DFT results

crystal; space group; system; method; theoretical band-gap energy [eV]; experiment
beta-USi2; P6/mmm; +3% biaxial strain in the (10-10) plane, other dimensions held; HSE06 hybrid DFT; 0.00; -
AlPd4U; F-43m, cubic; -; HSE06 hybrid DFT; 0.00; -
AuSe; I4/m; -; HSE12s; 0.00; AuSe (β, C2/m): band gap 0.7 eV (bulk)
Fe3Co3Pt2; Fmmm; -2.25% biaxial strain in the (010) plane, other dimensions held; HSE06 hybrid DFT; 0.00; -
Nb3Pd4Si4; Immm; on the lattice of Zr3Pd4Si4; DFT-LDA; 0.00; -
GaAl4N2P3; R3m; -; B1WC; 0.51; -
TaTiCo3Cu; R3m; +2.4% uniaxial strain along [0001], other dimensions held; HSE06 hybrid DFT; 0.00; -
C4HN5; P21/c; at 6 GPa; DD-r²SCANH; 6.07; -
Ti2Nb2WRu3; P4/mmm; -; MS-PBEl; 0.00; -
Ag5SbS4; C2/m, monoclinic; +2% uniaxial strain along [100]; r2SCAN meta-GGA; 0.00; unstrained Ag5SbS4 (stephanite, Cmc21): band gap 1.6 eV
Co7Cu5; P3m1, trigonal; -; HSE06 hybrid DFT; 0.00; -
Nb3TiB2Sn2; P3m1; -; HISS; 0.00; -
Chevrel-phase Mo3S4; -; at 9 GPa; HSE06 hybrid DFT; 0.00; Mo3S4 (Mo6PbS8 type, R-3) at ambient pressure: band gap 0 eV (a metal, no gap)
Ga2SiSe; Cm, monoclinic; -; r²SCAN-L; 0.00; -
MoCs2Cl4IBr; I4mm, tetragonal; -; PBEsol+DMFT; 0.00; -
Ag6Au; R-3m, rhombohedral; at 10 GPa; OFR2; 0.00; -
2H-gallium(II) sulfide; -; +1.5% uniaxial strain along [11-20]; HSE06+D3; 2.40; unstrained GaS (P63/mmc): band gap 2.5 eV
Ru2Bi3ScO9; C2/m, monoclinic; at 5 GPa; HSE06 hybrid DFT; 0.00; -
Ca2Ni6SiC; R-3m; -; N12; 0.00; -
RuKO3; R-3, rhombohedral; -; PBEsol+DMFT; 0.00; -
Ni2TaIn; P4/mmm, tetragonal; -; HSE06 hybrid DFT; 0.00; -
Cu6Co3TiZr2; Fmmm, orthorhombic; +1.6% biaxial strain in the (001) plane, other dimensions held; HSE06 hybrid DFT; 0.00; -
HfPtS4; P1; -; HSE06+D3(BJ); 1.75; -
Na2UF8; I4/mmm; +1.2% biaxial strain in the (001) plane; DD-r²SCANH; 8.32; -
C12H20CoN2O12; C2/m; at 1 GPa; HSE06 hybrid DFT; 3.00; -
Fe3MgO4; Pm-3m, cubic; spins up-up-down; DFT (PBEsol); 0.00; -
Al2NP; R3m, rhombohedral; -0.8% biaxial strain in the (10-10) plane; HSE06+D3(BJ); 0.31; -
In3Sc3Sb2Te4; P-1, triclinic; -; HSE06 hybrid DFT; 0.00; -
ScPdSn2; P4/nmm; -; PBEsol+DMFT; 0.00; -
magnesium acetylide; C2/m, monoclinic; -; DD-PBE0; 4.13; -
tetragonal lanthanum vanadate; -; +2.25% biaxial strain in the (001) plane; r2SCAN meta-GGA; 3.45; unstrained LaVO4 (monoclinic monazite, P21/c): band gap 3.5 eV (powder)
SnGe4C; Cm, monoclinic; -1.5% uniaxial strain along [001]; DFT-LDA; 0.00; -